According to r²SCAN, Zr4PSe5 [C2/m, no. 12] (+1.6% biaxial strain in the (001) plane) has a cell length a of 16.82 Å, a lattice constant b of 3.821 Å, a unit-cell parameter c of 7.567 Å, a ρ_calc of 5.532 g/cm3, an average distance from each atom to its closest neighbor of 2.660 Å and a min. Se–1NN distance of 2.679 Å.
According to r2SCAN+D3(BJ)+SOC, Sr2IrPt3In4 [P-4m2, no. 115] (at 3 GPa) has a volume per atom of 21.8 A^3/atom.
At the SCAN+rVV10 level, BaPdPt2O6 [Cmmm, no. 65] shows a volume per atom of 12.7 A^3/atom.
According to PBEsol+DMFT, vanadium carbide [Cmcm, no. 63] (on the lattice of VB) has a theoretical energy gap of 0.00 eV. Experiment gives unstrained VC (NaCl type, Fm-3m) a band gap of 0 eV (a metal, no gap).
At the GGA-PBEsol level, Cs2KRbSe6 [Cm] (remark: doubtful) shows a direction-averaged optical dielectric constant of 6.542 and a directionally averaged long-wavelength refractive index of 2.558.
According to GGA-PBEsol, Sr2CaGa2P4 [P1, no. 1] (+1.5% uniaxial strain along [100]) has a conduction-band effective mass of 0.39 m0.
At the GGA-PBEsol level, Ag2Au6GeSb [C2, no. 5] shows a ρ_calc of 14.92 g/cm3, an average distance from each atom to its closest neighbor of 2.866 Å, a cell length a of 5.012 Å, a lattice constant b of 14.74 Å, a unit-cell parameter c of 5.030 Å and a conventional-cell β of 107.5 degrees.
At the LDA level, Li2MnCl4 [I-42m, no. 121] shows a longitudinal acoustic velocity (polycrystalline average) of 3.314 km s⁻¹, a transverse sound velocity v_t of the polycrystalline aggregate of 1.579 km s⁻¹ and a Debye temperature (elastic) of 190.9 K.
According to PET-OMAD-S (machine-learned potential), HfZr3Ti3Tl [P3m1, no. 156] has a softest optical mode frequency at q = 0 (negative if unstable) of 49.21 cm-1.
At the r²SCAN level, Pd4AgAu2 [C2/m] shows a ρ_calc of 13.75 g/cm3, an average distance from each atom to its closest neighbor of 2.802 Å, a cell length a of 4.896 Å, a lattice constant b of 19.89 Å, a unit-cell parameter c of 4.893 Å and a conventional-cell β of 109.9 degrees.
According to PET-OMat-S (machine-learned potential), AgSbS2 [I41/amd] has a volume per atom of 21.5 A^3/atom. Measurements on AgSbS2 (C2/c) find a volume of 23.17 Å³/atom (diffraction).
According to SCAN+rVV10, NbZrW2C4 [P-1, no. 2] (remark: doubtful: it includes the strain energy of another functional's geometry) has a total energy with respect to the P2/m-ordered phase of 27.67 meV atom⁻¹.
According to HSE, mercury tungstate [I4_1/a, no. 88] has a conduction-band effective mass of 0.58 m0.
According to GGA-PBEsol, CrIr3 [P6_3/mmc, no. 194] (+2.25% uniaxial strain along [0001]) has a volume per atom of 13.5 A^3/atom.
At the r²SCAN level, Sr2Zn3Ga4Si [P-4m2] (-1.6% biaxial strain in the (001) plane) shows an ε_⊥ (normal to the (001) plane) of 1.411 %.
At the r2SCANh level, Y2ZnSnO6 [C2/m] shows a theoretical energy gap of 4.13 eV.
According to PET-OMat-S (machine-learned potential), PuGa3 [Pm-3m, no. 221] has a volume per atom of 19.6 A^3/atom.
According to v2-sregTM, Lu2CoCuO6 [R-3, no. 148] (on the lattice of La2CoCuO6) has a max. atomic spin moment m_s of 0.739 Bohr magnetons.
According to HSE, monoclinic cadmium metasilicate (+1% uniaxial strain along [010]) has a conduction-band effective mass of 0.39 m0.
According to GFN1-xTB (tight binding), GaAl4P2As3 [R3m] has a volume per atom of 21.9 A^3/atom.
According to BLYP, Pb2Te3 [C2/c] (remark: doubtful: it includes the strain energy of another functional's geometry) has a formation energy from the elements of -0.20 eV/atom.
At the r2SCAN+D3(BJ) level, ZrSnPtSe3Te3 [Cm, no. 8] shows a volume per atom of 26.8 A^3/atom.
According to HSE, Ru3IrNiAl5 [P4mm, no. 99] has a theoretical energy gap of 0.00 eV.
At the r²SCAN level, MgZn2InGaO6 [Pm] (+1% biaxial strain in the (001) plane) shows a volume per atom of 12.0 A^3/atom.
According to SevenNet-0 (machine-learned potential), ErAlP2O8 [I-4m2] has a softest optical mode frequency at q = 0 (negative if unstable) of -83.58 cm-1.
At the AM05 level, ordered Cd0.25Mg0.5Zn0.25S [P3m1, no. 156] shows a theoretical lowest direct band-gap energy E_dir of 2.075 eV.
According to rVV10, carbonyl sulfide [R3m, no. 160] has a B_0 of 9 GPa.
According to GGA-PBEsol, Li5CoSeO2 [P4/mmm, no. 123] (remark: doubtful) has a conduction-band effective mass of 2.32 m0.
According to GGA-PBEsol, CoPt4 [I4/mmm, no. 139] (spins alternating (101) planes) has a ρ_calc of 19.67 g/cm3 and an average distance from each atom to its closest neighbor of 2.644 Å.
At the rev-vdW-DF2 level, montroydite (mercuric oxide) shows a volume per atom of 16.7 A^3/atom. In the lab, it shows a volume of 16.07 Å³/atom (diffraction).
At the PET-OMat-S (machine-learned potential) level, ZrWCrC [P-6m2, no. 187] shows a softest optical mode frequency at q = 0 (negative if unstable) of -51.93 cm-1.
At the GGA-PBEsol level, Fe2PdB2 [P4/mbm, no. 127] shows a ρ_calc of 8.543 g/cm3, an average distance from each atom to its closest neighbor of 2.035 Å, a cell length a of 5.608 Å, a unit-cell parameter c of 2.964 Å and a mean Pd-site bond distance (CN = 4) of 2.257 Å.